Computed values

Ta₂Mo₂O₁₁ in R3̄m was studied in DFT (LDA), where its theoretical direct band gap equals 2.414 eV.
BaCaMn₂O₆ in P6̄m2 was studied in DFT-PBE (remark: not the ground state), where its E_form equals -2.19 eV/atom.
Within HSEsol, KLiTaNbO₆ in R3 is found to have a theoretical direct band gap of 4.151 eV.
PbSiGe6 in Amm2 (+1.6% uniaxial strain along [010]) was studied in DFT-PBE, where its distance from Si to its farthest first-shell neighbor equals 2.545 Å and its average Poisson strain equals -0.370 %.
TaNbN2 in P3m1 was studied in SevenNet-0 (machine-learned potential) (remark: without LO-TO splitting), where its ω_max(Γ) equals 641 cm⁻¹.
Li₇TaO₆ in R3 (-1.5% uniaxial deformation along [0001], cell otherwise fixed) was studied in DFT (LDA), where its E_strained − E_unstrained equals 1.575 meV per atom and its uniaxial tensile stress (negative in compression) equals -3.157 GPa.
Within DFT-PBEsol, CoZn in P6̄m2 (remark: doubtful) is found to have a net magnetization of 0.62 μB/atom.
TmCo₉Si₄ in I4/mcm was studied in DFT-PBE, where its E_form equals -0.48 eV/atom.
TiTaSi₂ in P4/mmm was studied in PET-OMat-S (machine-learned potential), where its atomic volume equals 16.8 Å^3/atom.
Li₂TaNbO₆ in R3̄ was studied in PBE0, where its theoretical band gap E_g equals 5.08 eV.
A sheet of NiO (+0.75% biaxial strain in its plane) was studied in DFT-PBEsol, where its average DOS within approximately ±0.2 eV of the Fermi level equals 0.699 states/eV per atom, its degree of spin polarisation around E_F equals -40.02 %, its largest atomic spin magnetic moment equals 0.863 μB, its E_strained − E_unstrained equals 2.715 meV per atom and its avg. in-plane σ_2D (tension > 0) equals 1.659 N/m.
Within DFT-PBE, FeB in Pnma is found to have a net magnetization of 0.60 μB/atom. As measured, FeB (Pnma) has a saturation moment per atom of 0.55 μB (beta-FeB type, 4 K, magnetometry).
BaNbO₃ in Pm3̄m (at a pressure of 20 GPa) was studied in DFT-PBEsol, where its frequency of the lowest Γ-point optical mode (negative values denote imaginary frequencies) equals 160.3 cm⁻¹.
A sheet of HfSe2 was studied in DFT-HSE06, where its electron affinity equals 4.78 eV.
Within optB88-vdW, PtWSe₄ in P2/m is found to have a theoretical band gap E_g of 0.00 eV.
Zn₂NI in P3m1 was studied in vdW-DF-cx (remark: without LO-TO splitting), where its ω_max(Γ) equals 578 cm⁻¹.